{"compound": "hcp Hf", "space_group": "P63/mmc", "method": "LAK", "rigidity modulus μ of the isotropic aggregate [GPa]": 67.6, "isotropic modulus of elasticity E [GPa]": 169, "isotropic Poisson's ratio": 0.249, "C11 [GPa]": 197, "C12 [GPa]": 78.6, "C13 [GPa]": 58.1, "experimental value": "shear modulus 54.2 GPa (hcp, 293 K), Young's modulus 138 GPa (hcp), Poisson's ratio 0.29 (298 K), C11 181 GPa (hcp, single crystal), C12 77.2 GPa (single crystal, 300 K), C13 66.1 GPa (hcp, single crystal, 298 K, contains 4.1 mass% Zr)"}
{"compound": "bcc Fe", "method": "PBE+D3", "cell parameter a [Å]": 2.807, "experimental value": "a = 2.86 Å (bcc, 298 K)"}
{"compound": "Be2(BO3)(OH)", "space_group": "Pbca", "method": "HSE06 hybrid DFT", "computed smallest valence-to-conduction band separation at the same k-point [eV]": 7.72}
{"compound": "TaCl4", "space_group": "C2/m", "method": "MACE-MPA-0 (a learned potential that was trained on PBE), at its own relaxed structure and not DFT's", "remark": "in space group Immm", "ΔEf [eV per atom]": -1.30, "experimental value": "formation enthalpy -705 kJ/mol (monoclinic, 298 K)"}
{"compound": "chalcopyrite CdSnAs2", "space_group": "I-42d", "method": "HSEsol", "rigidity modulus μ of the isotropic aggregate [GPa]": 28.0, "isotropic modulus of elasticity E [GPa]": 72.6, "isotropic Poisson's ratio": 0.298, "C11 [GPa]": 84.5, "C12 [GPa]": 47.6, "C13 [GPa]": 48.1, "experimental value": "Young's modulus 75.3 GPa"}
{"compound": "SbSBr", "space_group": "Pnma", "method": "r2SCANh", "computed smallest valence-to-conduction band separation at the same k-point [eV]": 2.65, "experimental value": "optical gap 2.22 eV (optical absorption)"}
{"compound": "RbSb", "space_group": "P212121", "system": "on the r2SCAN+rVV10 structure", "method": "r2SCAN+rVV10 with independent particles and HSE06's gap, where absorption reaches 1 per μm", "computed optical energy gap [eV]": 1.15, "experimental value": "band gap 0.88 eV"}
{"compound": "CdI2-type MgI2", "method": "B3LYP", "remark": "it relaxed far from the starting structure", "ΔEf [eV per atom]": -1.25, "experimental value": "formation enthalpy -86 kcal/mol (298 K)"}
{"compound": "Rb2In2(Te4O10)(TeO3)2", "space_group": "P-1", "system": "on the r2SCAN structure", "method": "HSE06 hybrid DFT", "computed band-gap energy [eV]": 4.31}
{"compound": "defect chalcopyrite HgIn2Te4", "method": "r2SCAN meta-GGA", "atomization energy per atom [eV per atom]": 2.45}
{"compound": "double perovskite Ba2NiWO6", "method": "revPBE", "spin moment at the Ni site [μ_B]": 1.58, "experimental value": "ordered moment 2.3 μB (perovskite, for Ni, neutron diffraction)"}
{"compound": "alpha-CdSO4", "space_group": "Pmn21", "method": "HSEsol", "cell parameter a [Å]": 6.477, "length of lattice vector b [Å]": 4.713, "lattice parameter c [Å]": 4.741, "experimental value": "a = 6.558, b = 4.698, c = 4.719 Å (diffraction, on the paper's own axes)"}
{"compound": "double perovskite Sr2AlNbO6", "method": "r2SCAN meta-GGA", "high-frequency dielectric constant ε∞": 4.24}
{"compound": "monoclinic GeP", "space_group": "C2/m", "system": "on the r2SCAN+rVV10 structure", "method": "G0W0@PBE", "computed band-gap energy [eV]": 1.08, "experimental value": "band gap 0.9 eV"}
{"compound": "rutile ZnF2", "method": "PET-OMat, harmonic, on a structure that the potential relaxed and DFT didn't", "remark": "without LO-TO splitting", "ω_max(Γ) [1/cm]": 486, "experimental value": "highest zone-centre phonon 522 cm⁻¹ (rutile, B2g Raman)"}
{"compound": "chalcopyrite AgFeSe2", "space_group": "I-42d", "method": "OFR2", "remark": "in its own antiferromagnetic order", "magnetization M [μB per atom]": 0.00}